compound, symmetry, system, functional, remark, result, lab value
V4NiGaC2, #187, -, PBEsol, -, resistivity at 300 K 44.7 μΩ cm, -
SnTeHBr, R3m, -, HSE06+D3(BJ), -, formation energy -0.02 eV per atom, -
Ti4AgC2Sb, #187, -, PBEsol, doubtful, electron-phonon coupling constant λ 0.368, -
ordered Sn0.5Si0.5O2, #17, -, PBEsol, -, formation energy -2.09 eV per atom, -
Hf2AuC, R3m, -, optPBE-vdW, -, formation energy -0.75 eV per atom, -
Ru2AuGa4, I4/mmm, -, BEEF-vdW, -, formation energy -0.13 eV per atom, -
CsAgF2, R-3m, -, mTASK, -, mean electron effective mass 1.30 electron masses, -
CuCdAlS3, #8, -, SOGGA, -, volume 19.9 Å³ per atom, -
6H-ZnS, P63mc, -, AM05, -, volume 19.4 Å³ per atom, "ZnS (8-layer polytype, P63mc): volume = 19.71 Å³/atom (diffraction)"
ordered AlAs0.25Sb0.75, #156, -, LDA, -, transverse speed of sound in a polycrystal 2.791 km/s; elastic Debye temperature 308.8 K, -
Tl2Se5, I4/m, -, LDA, -, formation energy -0.05 eV per atom, -
CaPbF6, #148, -, DD-r2SCANH, -, calculated smallest direct gap 9.465 eV, -
ordered Si0.5Sn0.5, #69, ε_biax = -0.8% in the (010) plane, PBEsol, -, volume 27.9 Å³ per atom, -
AlNb2GaSb2, #115, -, PET-OMat-S (machine-learned potential), -, lowest optical phonon at the zone centre (negative if imaginary) 91.71 cm⁻¹, -
Ti3Cd2, #166, same cell size and shape as Ti3Al2, r2SCAN, -, density of states within about 0.2 eV of the Fermi level 0.814 states/eV per atom; spin polarisation near the Fermi level 2.38 %; largest spin moment on one atom 0.937 μB, -
CaMg5Se6, #12, ε_biax = +1% in the (100) plane, PBEsol, without LO-TO splitting, highest zone-center phonon frequency 310 cm⁻¹, -
YCoGa5, P4/mmm, -, HSE06, -, density of states within about 0.2 eV of the Fermi level 0.239 states/eV per atom, -
NbAl5, Cm, -, r2SCAN, -, resistivity at 300 K 13.5 μΩ cm, -
Ru7Pt, P-6m2, -, WC, -, calculated band gap 0.00 eV, -
Mg2AlNbO6, #146, -, r2SCAN, -, elastic constant C13 109.7 GPa; elastic constant C33 328.5 GPa; elastic constant C44 101.4 GPa; Poisson's ratio (Hill average) 0.268; longitudinal speed of sound in a polycrystal 8.779 km/s; transverse speed of sound in a polycrystal 4.946 km/s, -
orthorhombic ZrMo2O8, -, "biaxially strained by +1.6% in the (001) plane, cell otherwise fixed", LDA, -, calculated smallest direct gap 3.324 eV, -
Ta2Nb2Pt, Cm, -, r2SCAN, -, formation energy -0.24 eV per atom, -
half-Heusler ZrIrAs, -, -, AM05, -, volume 18.7 Å³ per atom, -
TiPd7, Fm-3m, -, r2SCAN, -, lattice constant a 7.806 Å; density 11.07 g/cm³; mean distance to the nearest neighbour 2.760 Å; shortest distance from Ti to its first shell of neighbours 2.760 Å; longest distance from Ti to its first shell of neighbours 2.760 Å, -